According to DFT (PBE), a neutral vacant O site (Va$_\text{O}$) (site 2 of 2) in Ge1 Mg2 O6 Si1 [R3] (40-site supercell, all Δμ = 0 relative to the elemental phases) has a formation energy of 4.81 eV. According to HSE06 hybrid DFT, a Ga atom occupying a Si lattice site (Ga$_\text{Si}$) (site 6 of 7) in C8 Ge1 Si7 [P3m1] (4.76% Ga-doped) (remark: doubtful) has a net spin moment of the cell of 0.000 μB and a largest spin moment on one atom of 0.000 μB. According to rVV10, SnCdSSe [R3m] has a calculated band gap of 0.54 eV. According to PET-MAD-S 1.6 (machine-learned potential), a neutral vacant Al site (Va$_\text{Al}$) (4-fold site) in Al4 Cu1 Ru1 [R$\bar{3}$m] (24-site supercell, all Δμ = 0 relative to the elemental phases) has a formation energy of 2.47 eV. Measurements on bulk SnSe2 (CdI2 type (C6), P-3m1) find a smallest direct gap of 1.62 eV (direct transition, optical absorption). At the PBE+D3 level, a sheet of 1T-tin(IV) selenide [P$\bar{3}$m1] (5-layer) shows a calculated smallest direct gap of 0.852 eV. According to AM05, a (100) film of gallia (Ga$_2$O$_3$) (around 12 angstroms thick, outermost gallium swapped out for aluminum) has an ionization energy of 6.80 eV. According to DFT (PBEsol), a Mn atom occupying a Ni lattice site (Mn$_\text{Ni}$) (site 4 of 4) in Ni1 Ru1 Si1 [Pm] (1 out of 8) has a density of states within about 0.4 eV of the Fermi level of 0.706 states/eV per atom, a spin polarisation near the Fermi level of -0.02 %, a net spin moment of the cell of 3.167 μB and a largest spin moment on one atom of 2.582 μB. At the r2SCAN meta-GGA level, Ta2NbIr [Fm-3m] shows a density of states within about 0.4 eV of the Fermi level of 0.438 states/eV per atom. At the DFT-LDA level, a (001) film of calcium molybdate (CaMoO$_4$) (around 8 angstroms thick, outermost oxygen swapped out for sulfur) shows an ionization energy of 6.68 eV. According to DFT (PBE), a neutral Cd vacancy (next to 3 S and 1 Se) in CdZnSSe [P3m1] (32-atom cell) (remark: doubtful) has a net spin moment of the cell of 0.110 μB and a largest spin moment on one atom of 0.018 μB. According to HSE06 hybrid DFT, an Y atom occupying an Al lattice site (Y$_\text{Al}$) in Al1 In2 O6 Sc1 [R3] (1 out of 4) has a calculated widest gap near the Fermi level of 4.251 eV and a calculated gap between filled and empty levels of 4.251 eV. At the SevenNet-l3i5+D3(BJ) (machine-learned potential) level, Ca4 Hf1 O12 Sn3 [P$\bar{1}$] shows a transverse speed of sound in a polycrystal of 3.725 km/s and an elastic Debye temperature of 530.8 K. At the PW91 level, the (10$\bar{1}$0) surface plane of Bi1 Pd1 [P6$_3$/mmc] (11.1 Å thick film) (remark: doubtful: it includes the strain energy of another functional's geometry) shows a surface energy of 0.65 J/m2. At the DFT (PBE) level, Al3 In1 [Pmmm] shows a volume of 19.6 Å³/atom. At the DFT (PBE) level, Ge4 Si1 [C2/m] shows a lattice constant a of 20.94 Å, a lattice constant b of 4.034 Å, a lattice constant c of 5.698 Å, a density of 4.568 g/cm³, a mean distance to the nearest neighbour of 2.445 Å and a β of the conventional cell of 105.8 °. According to DFT (PBEsol), Ag6 Cu8 Ni1 Pt1 [Pm] has a mean distance from Pt to its 12 nearest neighbours of 2.691 Å and a mean distance from Ni to its 12 nearest neighbours of 2.673 Å. At the DFT (PBEsol) level, Ge4 Se1 Te3 [R3m] shows a bulk modulus of 44 GPa. At the PET-OMat-S (machine-learned potential) level, the (110) surface of NiCoPtAl3 [P4mm] (8.1 Å film) shows a surface energy of 1.59 J/m2. According to DFT (PBEsol), the (010) surface of MgZnO2 [Cmmm] (11.7 Å film) has a work function of 5.05 eV. According to r2SCAN+D3(BJ), a sheet of orthorhombic silicon phosphide (1-layer) has a cleavage energy of 0.30 J/m2. At the DFT-LDA level, a neutral vacant Cu site (Va$_\text{Cu}$) (8-fold site) in Ca1 Cu5 [P6/mmm] (supercell of 36 atoms, under calcium-rich conditions) (remark: doubtful: it includes the strain energy of another functional's geometry) shows a formation energy of 1.18 eV. According to DFT (PBE), the (100) surface plane of Ge2 Ir1 Ni1 [Pmn2$_1$] (7.3 Å thick film) has a surface energy of 1.54 J/m2. According to WC, a Lu atom occupying a Zr lattice site (Lu$_\text{Zr}$) (4-fold site) in Ge1 O8 Zr3 [I$\bar{4}$2m] (1 out of 6) has a net spin moment of the cell of 0.985 μB and a largest spin moment on one atom of 0.102 μB. Experimentally, InP (F-43m) has a volume of 25.27 Å³/atom (diffraction). According to Vashishta (force field), wurtzite InP [P63mc] has a volume of 25.8 Å³/atom.